How well do first-principles methods describe ZrPtSi (Pnma)?

Volume
- calculated, LDA: 15.76 Å³/atom
- calculated, PBEsol: 16.06 Å³/atom
- calculated, MACE-MPA-0 (machine-learned potential): 16.59 Å³/atom
- calculated, PET-OMat-S+D3(BJ) (machine-learned potential): 16 Å³/atom
- calculated, PBE: 16.55 Å³/atom
- calculated, PET-MAD-S 1.6 (machine-learned potential): 16.38 Å³/atom
- calculated, PET-OMat-S (machine-learned potential): 16.53 Å³/atom
- calculated, optB88-vdW: 16.77 Å³/atom
- calculated, vdW-DF-cx: 16.29 Å³/atom
- calculated, r2SCAN+D4: 16.24 Å³/atom
- calculated, SevenNet-l3i5 (machine-learned potential): 16.63 Å³/atom
- calculated, MACE-MPA-0+D3(BJ) (machine-learned potential): 16.1 Å³/atom
- calculated, r²SCAN: 16.35 Å³/atom
- calculated, r2SCAN+SOC: 16.32 Å³/atom
- expt.: 16.17 Å³/atom (295 K, diffraction)